Calculated properties

* α-calcium fluoride: PBE calculated minimum direct energy gap 7.666 eV [measured: smallest direct gap 12.1 eV (far-UV reflectance)]